## ordered Ge0.5Si0.5O2 in I41md, #109
HSE06@PBE results
computed VBM–CBM gap: 5.01 eV

## LuNi2B2C in I4/mmm, neutral C vacancy, 30-atom cell
DFT (LDA) results
density of states N(E) averaged over approximately EF ± 0.4 eV: 0.394 states/eV per atom

## ordered GaTe0.5Se0.5 in P-3m1, #164, two-dimensional (2D) nanosheet, 2 layers
PBE+D3(BJ) results
CBM depth below vacuum: 4.32 eV

## ordered Ta0.5Nb0.5P in Pc, #7
DFT-PBE results
Hill shear modulus: 119.0 GPa
VRH Young's modulus: 297.0 GPa
Γ-point frequency of the computational cell's topmost phonon branch: 401.2 cm^-1
excess enthalpy over a mechanical mixture of I41md NbP and I41md TaP: -1.458 meV/atom
Poisson's ratio (Voigt–Reuss–Hill average): 0.248
isotropic aggregate VP: 6.372 km s⁻¹

## Ga4N3P in P3m1, Ge substituting for P, 1 in 4
DFT-PBE results
length of lattice vector a: 3.350 Å
lattice parameter c: 11.39 Å
⟨dNN⟩ (dopant site, 4-fold coordination): 2.368 Å
relative change in mean atomic volume: 0.422 %

## LaYTa2O8 (lanthanum yttrium tantalum oxide) in C2, #5
MACE-MPA-0+D3(BJ) (machine-learned potential) results
mean atomic volume: 13.1 A^3/atom

## La2Ni4Zn3Ge3 (lanthanum nickel zinc germanide) in P6/mmm, #191
DFT-PBE results
density of states N(E) averaged over approximately EF ± 0.4 eV: 0.541 states/eV per atom

## Al in Fm-3m
SevenNet-0 (machine-learned potential) results
Hill shear modulus: 22.22 GPa
VRH Young's modulus: 61.06 GPa
elastic tensor component C11: 107.2 GPa
elastic tensor component C12: 67.45 GPa
elastic tensor component C44: 23.96 GPa
Poisson's ratio (Voigt–Reuss–Hill average): 0.374
observed: shear modulus = 26.1 GPa (293 K), Young's modulus = 69 GPa (wire), C11 = 108 GPa (fcc), C12 = 61 GPa (single crystal, 300 K), C44 = 28 GPa (fcc, single crystal, 300 K, literature measurements), Poisson's ratio = 0.345 (293 K, isotropic aggregate)

## Li2TaNbO6 (lithium tantalum niobium oxide) in Amm2, #38
DFT-PBE results
remark: without LO-TO splitting
ω_max(Γ): 862 cm^-1

## GaAl5As6 in Cm
DFT-HSE06 results
computed maximum gap around the Fermi energy: 1.997 eV
computed E_gap (HOMO-LUMO): 1.997 eV

## ordered Sc0.75Al0.25N in R-3m, #166, (11-20) slab, 7.8 Å film
DFT-r2SCAN results
surface energy σ: 2.92 J/m²

## ordered Mg0.5Cd0.5Te in P-4m2, #115, Te(i)[0], 32-atom cell
HSE06@PBE results
computed maximum gap around the Fermi energy: 1.955 eV
computed E_gap (HOMO-LUMO): 1.955 eV